Computed values

| crystal | symmetry | system | functional | remark | largest atomic spin magnetic moment [Bohr magnetons] | experimental value |
|---|---|---|---|---|---|---|
| CoK5O4 | Pmn21, no. 31 | - | DFT-r2SCAN | - | 2.880 | - |
| ZnCoSn2S4 | P4/mmm, no. 123 | - | optB86b-vdW | doubtful | 1.315 | - |
| bracewellite (HCrO2) | - | - | DFT-PBEsol | - | 2.733 | - |
| CoCdO2 | P-4m2, no. 115 | +1% uniaxial strain along [110] | DFT-PBE | - | 2.220 | - |
| Sn7Mn2La3 | P2/m, no. 10 | - | DFT-PBE | - | 2.830 | - |
| CoAl2O4 | Fd-3m | - | DFT (LDA) | not the ground state | 2.611 | ordered moment 2.4 μB (spinel, powder, for Co, 1.6 K, zero-field 59Co NMR with measured hyperfine coupling) |
| TiHf2NbO8 | P2 | - | DFT-r2SCAN | - | 0.522 | - |
| CuCsBr3 | P63/mmc, no. 194 | - | MS2 | - | 0.533 | - |
| Ni4YSi2 | P42/mnm, no. 136 | - | DFT-PBE | - | 0.000 | - |
| Mn2AsPO6 | - | freestanding sheet | HSE03 | not the ground state | 4.554 | - |
| Cr4TlNaO8 | Pmmn, no. 59 | - | DFT-r2SCAN | - | 2.870 | - |
| Co3Zn6Al4 | P63/mmc | - | DFT-PBE | - | 0.000 | - |
| MnBi2ZnO6 | R3, no. 146 | - | DFT-r2SCAN | - | 2.890 | - |
| EuPt2Bi2 | P4/nmm | - | PBE+U | - | 6.750 | - |
| KYCu2O4 | Amm2 | - | DFT-PBEsol | doubtful | 0.139 | - |
| Nb2Cr2ZrN5 | Imm2, no. 44 | - | DFT-r2SCAN | not the ground state; doubtful: differences from other cells or methods may come from unequal k-meshes, smearings or other settings | 2.420 | - |